Simulation summary

Mg₃Zn₂O₅ [R3̄m], uniaxial [0001] strain of -1.5% by rigid-ion Morse (force field) → elastic strain energy 1.861 meV/atom, axial stress under uniaxial loading (tensile positive) -4.171 GPa
hexagonal GaP by PBE0@PBE → calculated bandgap 2.86 eV [expt.: GaP (P63mc): band gap = 2.19 eV (nanostructure, film, 10 K, photoluminescence excitation)]
Pb₃HfZrTiO₉ [P3m1], -1% (0001) biaxial strain by GLLB-SC (remark: doubtful) → electron band mass 1.77 m_0
Al3P2As [P3m1], +1.5% uniaxial strain along [1-100] by DFT (PBE) → a 3.977 Å, c 19.36 Å, D_calc 2.754 g/cm^3, mean NN distance 2.409 Å, shortest As–neighbor distance in the first coordination shell 2.443 Å, largest As–ligand distance in the first coordination shell 2.484 Å
TaVO₅ [Pm], at a pressure of 15 GPa by GW (G0W0@PBE) → calculated lowest direct bandgap 2.736 eV
PbZrO3 [Amm2], +2% uniaxial strain along [010], other dimensions held by DFT (PBE) → reciprocal of the direction-averaged inverse hole effective mass 0.638 m_0, elastic strain energy 3.650 meV/atom, axial stress under uniaxial loading (tensile positive) 4.200 GPa
SnAl₄ [I4/mmm] by DFT (r2SCAN) (remark: doubtful) → DOS near EF (about ±0.2 eV) 0.368 states/eV per atom
chalcopyrite AgAlSe₂, -4.5% (100) biaxial strain by PET-OMAD-S+D3(BJ) (machine-learned potential) → atomic volume 22.6 Å3/atom [expt.: unstrained AgAlSe2 (I-42d): volume = 23.83 Å³/atom (diffraction)]
hexagonal close-packed La, +2% (0001) biaxial strain by DFT (PBE) → atomic volume 38.9 Å3/atom [expt.: unstrained La (Fm-3m): volume = 37.13 Å³/atom (diffraction)]
HfTiSi2 [Pmc21] by DFT (PBEsol) → atomic volume 15.8 Å3/atom
SnHfO4 [Cmmm] by PBE0 → calculated bandgap 4.78 eV
NbWTe4, sheet, +1.5% biaxial strain in its plane by DFT (r2SCAN) → work function 5.07 eV
WMoP₂I₂ [Pmc2₁], at a pressure of 2 GPa by rev-vdW-DF2 → DOS near EF (about ±0.4 eV) 0.583 states/eV per atom
SnSe₂, two-dimensional (2D) nanosheet by HSEsol → EA 5.12 eV
InGaPAs [P3m1], uniaxial [0001] strain of +2.25% by GW (G0W0@PBE) → calculated lowest direct bandgap 0.688 eV
WTi₃N₄ [P3̄m1] by PET-MAD-S 1.6 (machine-learned potential) → K0 285 GPa
WMoS2Te2 [P3m1], +0.8% uniaxial strain along [1-100] by rev-vdW-DF2 → elastic strain energy 0.639 meV/atom, axial stress under uniaxial loading (tensile positive) 1.277 GPa
HgZnSe₂ [R3m], +1% (0001) biaxial strain by PET-OMat-S (machine-learned potential) → lowest optical phonon frequency at Γ (imaginary shown as negative) 34.26 cm⁻¹
ScNbPb₄ [I422] by DFT (PBEsol) → DOS near EF (about ±0.2 eV) 0.705 states/eV per atom
monoclinic LiYO2 [P21/c], -3.6% uniaxial strain along [010], other dimensions held by DFT (PBEsol) → electron band mass 0.49 m_0
Al₄TeSe₂S [P3m1], uniaxial [11̄00] strain of +1.6% by DFT-LDA → reciprocal of the direction-averaged inverse hole effective mass 0.308 m_0
TiSi₃O₈ [P4̄m2], uniaxial [001] strain of -1% by DFT (PBEsol) (remark: doubtful) → electron band mass 2.30 m_0
KInSe₂ [P4̄m2] by optB88-vdW → electron band mass 0.19 m_0
Cs5Cd2As3 [I4/mmm] by MS2 (remark: doubtful: it includes the strain energy of another functional's geometry) → ΔEf -0.16 eV atom⁻¹